Simulation summary

r2SCAN predicts that monoclinic Ba<sub>2</sub>Y<sub>2</sub>O<sub>5</sub> in C2/m, monoclinic (uniaxially strained by -4.5% along [100]) (remark: without LO-TO splitting) has a maximum zone-center phonon frequency (no LO-TO splitting) of 526 1/cm.

PET-MAD-S 1.6 (machine-learned potential) gives B3PAsSb in Imm2 (remark: without LO-TO splitting) a maximum zone-center phonon frequency (no LO-TO splitting) of 741 1/cm.

PBEsol predicts that tetragonal CsNaMg<sub>2</sub>As<sub>2</sub> in P4mm, tetragonal (remark: without LO-TO splitting) has a maximum zone-center phonon frequency (no LO-TO splitting) of 297 1/cm.

PET-OMAD-S (machine-learned potential) gives hexagonal SrAuAs in P6<sub>3</sub>/mmc, hexagonal (remark: without LO-TO splitting) a maximum zone-center phonon frequency (no LO-TO splitting) of 170 1/cm.

HSE06 predicts that hexagonal Na<sub>3</sub>Sr<sub>3</sub>AsSb<sub>2</sub> in P-62m, hexagonal (4.5 GPa) (remark: without LO-TO splitting) has a maximum zone-center phonon frequency (no LO-TO splitting) of 232 1/cm.

PBEsol gives orthorhombic carbon dioxide in Ibam, orthorhombic (remark: without LO-TO splitting) a maximum zone-center phonon frequency (no LO-TO splitting) of 1272 1/cm. When CO2 (alpha-CO2 (cubic), Pa-3) is measured, the highest zone-centre phonon is 2344 cm⁻¹ (film, 65 K, infrared transmission spectroscopy).

r2SCAN predicts that tetragonal Ba<sub>4</sub>PbTe<sub>5</sub> in I4/mmm, tetragonal (remark: without LO-TO splitting) has a maximum zone-center phonon frequency (no LO-TO splitting) of 129 1/cm.

PBEsol predicts that hexagonal Zr<sub>2</sub>S in P6<sub>3</sub>/mmc, hexagonal (remark: without LO-TO splitting) has a maximum zone-center phonon frequency (no LO-TO splitting) of 330 1/cm.